compound & space group & case & functional & remark & result & measured \\
\hline
CaMg$_{2}$S$_{3}$ & Immm & - & GGA-PBEsol & - & transverse speed of sound in a polycrystal 4.161 km/s; elastic Debye temperature 513.6 K & - \\
SrLaGa$_{2}$ & Amm2 & - & optB88-vdW & - & density of states within about 0.2 eV of the Fermi level 0.994 states/eV per atom; mean Fermi velocity 2.320 10⁵ m/s & - \\
NaMgAs & F$\bar{4}$3m & - & GGA-PBEsol & - & energy of formation -0.53 eV/atom & - \\
Ta$_{3}$In & P4/mmm & -1.2% biaxial strain in the (100) plane & HSE & - & density of states within about 0.2 eV of the Fermi level 0.430 states/eV per atom; mean Fermi velocity 4.238 10⁵ m/s; energy relative to the unstrained cell 3.561 meV/atom; mean in-plane stress, positive in tension -2.800 GPa & - \\
BeMgGeTe$_{4}$ & I$\bar{4}$ & - & mBEEF & - & energy of formation -0.42 eV/atom & - \\
GaAl$_{3}$N$_{4}$ & P3m1 & - & HSE & - & calculated smallest direct gap 4.731 eV & Al0.75Ga0.25N (alloy, wurtzite, P63mc): band gap 5.25 eV (film, 300 K, deep-UV photoluminescence) \\
In$_{2}$Te & Cmcm & +2% biaxial strain in the (100) plane & r²SCAN & without LO-TO splitting & top optical phonon 108 cm-1 & - \\
Mg$_{2}$SnHg$_{3}$Se$_{3}$Te$_{3}$ & Cm & on the lattice of Mg2ZnHg3Se3Te3 & HISS & - & calculated band gap 1.82 eV & - \\
Hf$_{3}$N & R$\bar{3}$c & - & r²SCAN & - & density 13.16 g/cm³; mean distance to the nearest neighbour 2.235 Å; lattice constant a 5.561 Å; lattice constant c 15.53 Å; mean distance from the Hf site to its 2 nearest neighbours 2.235 Å & - \\
MgYGaO$_{4}$ & Imma & on the lattice of MgScGaO4 & HISS & - & calculated smallest direct gap 5.974 eV & - \\
CaLuSeS & R3m & - & r²SCAN & - & lowest optical phonon at the zone centre (negative if imaginary) 134.2 cm⁻¹ & - \\
Sc$_{2}$PbSnO$_{6}$ & R$\bar{3}$ & - & PET-MAD-S 1.6 (machine-learned potential) & - & shear modulus (Hill average) 58.34 GPa; Young's modulus (Hill average) 152.9 GPa; elastic constant C11 241.4 GPa; elastic constant C12 110.1 GPa; elastic constant C13 74.08 GPa; elastic constant C33 217.6 GPa & - \\
Rh2AgIn3 & P4/mmm & - & r²SCAN & - & calculated band gap 0.00 eV & - \\
InAlS$_{3}$ & R3c & - & r²SCAN & - & lowest optical phonon at the zone centre (negative if imaginary) 88.58 cm⁻¹; mean lattice thermal conductivity at 300 K 3.654 W/(m K); lattice thermal conductivity across the c axis at 300 K 3.340 W/(m K); lattice thermal conductivity along the c axis at 300 K 4.282 W/(m K); mean lattice thermal conductivity at 300 K with a single isotope of each element 3.660 W/(m K) & - \\
Sc$_{2}$ZnIn & Fm$\bar{3}$m & - & SOGGA & - & density of states within about 0.2 eV of the Fermi level 0.782 states/eV per atom; mean Fermi velocity 2.662 10⁵ m/s & - \\
Br1 Cs2 I1 K2 O1 & I4mm, #107 & on the lattice of Cs2Rb2OIBr & GW (G0W0@PBEsol) & - & calculated smallest direct gap 2.770 eV & - \\
antiperovskite Mg$_{3}$NAs & - & at 5 GPa & GGA-PBEsol & - & volume 14.2 Å³/atom & - \\
Ba$_{2}$ZrGeO$_{6}$ & Fm$\bar{3}$m & - & GGA-PBEsol & - & elastic Debye temperature 547.0 K & - \\
NbSnS2Se2 & P-6m2 & at 2 GPa & HSE06+D3(BJ) & - & density of states within about 0.2 eV of the Fermi level 0.414 states/eV per atom & - \\
TaAu$_{4}$ & I4/mmm & - & TASK & - & calculated band gap 0.00 eV & - \\
RuLaBa2O6 & P-1 & at 4 GPa & PET-OMat-S (machine-learned potential) & not the ground state & lowest optical phonon at the zone centre (negative if imaginary) 42.59 cm⁻¹ & - \\
AgAl$_{7}$ & Fmmm & - & r²SCAN & - & electron-phonon coupling constant λ 0.465; electrons' mean free path at 300 K 14.15 nm & - \\
Mg$_{2}$HgZn$_{3}$Se$_{6}$ & P3m1 & - & GGA-PBEsol & - & calculated band gap 0.44 eV & - \\
ZrHf$_{2}$O$_{6}$ & Cm & - & OFR2 & - & hole mass (harmonic mean over directions) 2.707 m_e & - \\